Computed values

Li2Mg3CdSc2Te8 (space group C2) was studied in PET-OMat-S (machine-learned potential), where its bulk modulus equals 25 GPa. Within DFT-r2SCAN, Ag_{Li}^{0} (site 2 of 2) in Li2AgMnCl6 (space group P1) (30-atom supercell) is found to have a net spin moment of the cell of 12 μB and a largest spin moment on one atom of 3.903 μB. a SrSn2Te3(100) slab (space group Immm) (9.1 Å thick film) was studied in HSEsol, where its ionization energy equals 4.5 eV. Within HISS, Y3NiZn2Al3 (space group P-62m) is found to have a density of states within about 0.2 eV of the Fermi level of 0.428 states/eV per atom. Within r2SCAN+rVV10, FePt2Ni9 (space group P4/mmm) is found to have a density of states within about 0.4 eV of the Fermi level of 0.914 states/eV per atom, a spin polarisation near the Fermi level of -66.17 % and a largest spin moment on one atom of 3.195 μB. a NiSiP2(11-20) slab (space group P3m1) (3.4 Å thick film) was studied in DFT-r2SCAN, where its surface energy equals 1.0 J/m2. ordered Sr0.75Ca0.25ZrO3 (space group Pm) was studied in rSCAN, where its median energy of the optical transitions equals 8.859 eV. a monoclinic cesium tin chloride(001) slab (space group P21/c) (15.3 Å thick film) was studied in DFT (LDA), where its electron affinity equals 3.5 eV. As measured, CsSnCl3 (Pm-3m) has an electron affinity of 3.47 eV (film, IPES aligned with DFT DOS). Within DFT-PBEsol, Pt_{Cu} in Ti5Cu (space group Cmmm) (1 of 6 replaced) is found to have a density of states within about 0.4 eV of the Fermi level of 1.465 states/eV per atom. Ta3Ir3RuAl (space group I4/mmm) was studied in DFT-PBEsol, where its density of states within about 0.4 eV of the Fermi level equals 0.702 states/eV per atom. RbNa2TaSe4 (space group I-42m) was studied in PET-MAD-S 1.6 (machine-learned potential), where its volume equals 32 Å³/atom. Within DFT-HSE06, RbHgBiBr6 (space group P312) is found to have a calculated smallest direct gap of 3.631 eV. Within r2SCAN+SOC, V_{Rh}^{0} in Ta2Nb5Rh (space group I4/mmm) (32-atom cell, chemical potentials of the pure elements) (remark: doubtful: it includes the strain energy of another functional's geometry) is found to have a defect formation energy of 4.3 eV. Within DFT-r2SCAN, an AuCu2Zn(110) slab (space group Pmm2) (10.8 Å thick film) is found to have a density of states within about 0.2 eV of the Fermi level of 0.330 states/eV per atom. an YPdBi2(100) slab (space group P4/nmm) (6.9 Å thick film) was studied in DFT-r2SCAN, where its work function equals 4.2 eV. Within DFT-r2SCAN, the (101) surface of LaZnPO (space group P4/nmm) (3.6 Å film) is found to have a calculated smallest direct gap of 2.116 eV. Experiment gives bulk LaZnPO (P4/nmm) a band gap of 1.5 eV (approximate). Within DFT-PBEsol, Pb2SnSTe2 (space group P3m1) is found to have a lowest optical phonon at the zone centre (negative if imaginary) of 32.04 cm⁻¹. a Ta4Nb4Mo(100) slab (space group I4/mmm) (9.8 Å thick film) was studied in DFT-r2SCAN, where its mean distance to the nearest neighbour equals 2.741 Å, its distance between the film's outermost nuclei equals 7.972 Å and its shortest distance between two atoms equals 2.671 Å. Within DFT-PBEsol, a neutral As vacancy in KNa2AsS4 (space group I-42m) (32-atom cell) is found to have a net spin moment of the cell of 1 μB and a largest spin moment on one atom of 0.132 μB. Ru_{Co} (site 4 of 7) in IrRh6Co7 (space group P3m1) (4.76% Ru substitution) was studied in DFT-r2SCAN, where its density of states within about 0.4 eV of the Fermi level equals 1.049 states/eV per atom, its spin polarisation near the Fermi level equals -15.84 %, its net spin moment of the cell equals 51.98 μB and its largest spin moment on one atom equals 2.175 μB. Within r2SCAN+SOC, Te_{As} in CdSnGePAs (space group P1) (1 of 7 replaced) (remark: doubtful: it includes the strain energy of another functional's geometry) is found to have a substitution energy of 0.4 eV. Within DFT-HSE06, Co_{Ru} in RuAgO4 (space group C2/c) (1 of 4 replaced) is found to have a substitution energy of 3.1 eV. V_{Cl}^{0} in Cs2ThCl6 (space group P-3m1) (27-atom supercell) was studied in DFT-HSE06, where its calculated widest gap near the Fermi level equals 4.852 eV, its calculated gap between filled and empty levels equals 1.419 eV, its net spin moment of the cell equals 1 μB and its largest spin moment on one atom equals 0.347 μB. Mn_{Ni} in dinickel boride (space group I4/mcm) (1 of 16 replaced) was studied in DFT-HSE06, where its density of states within about 0.4 eV of the Fermi level equals 0.323 states/eV per atom, its spin polarisation near the Fermi level equals -1.97 %, its net spin moment of the cell equals 5.079 μB and its largest spin moment on one atom equals 3.736 μB. Within BEEF-vdW, Sr2PtZn3Ga4 (space group P-4m2) is found to have a density of states within about 0.4 eV of the Fermi level of 0.446 states/eV per atom. Within EAM (force field), MgTiTa (space group P4/nmm) is found to have a shear modulus (Hill average) of 32.46 GPa, a Young's modulus (Hill average) of 85.32 GPa, an elastic constant C11 of 105.6 GPa, an elastic constant C12 of 62.61 GPa, an elastic constant C13 of 67.91 GPa and an elastic constant C33 of 85.07 GPa. InSbTe3 (space group P2/m) was studied in r2SCAN+D3(BJ), where its mean distance from In to its 6 nearest neighbours equals 3.030 Å and its mean distance from Sb to its 6 nearest neighbours equals 3.051 Å. Cd_{Ge} in pyrite-type GeN2 (space group Pa-3) (1 of 8 replaced) was studied in DFT-r2SCAN, where its lattice constant a equals 4.761 Å, its mean distance from the doped site to its 6 nearest neighbours equals 2.200 Å and its change in volume per atom equals 5.098 %. V_{Te}^{0} (site 5 of 6) in a sheet of Bi5SbSe3Te6 (30-atom supercell) was studied in DFT (LDA) (remark: doubtful), where its ionization energy equals 5.0 eV. an Au6Sn2Bi(001) slab (space group C2/c) (3.5 Å thick film) was studied in r2SCAN+D3(BJ), where its calculated band gap equals 0.0 eV. Within DFT-r2SCAN, the (001) surface of Mn2Ge (space group I4/mmm) (18.4 Å film) is found to have a net moment of 1.6 μB/atom. Au_{Cu} in MgCu4In (space group F-43m) (1 of 16 replaced) was studied in MACE-MPA-0 (machine-learned potential), where its substitution energy equals -0.3 eV.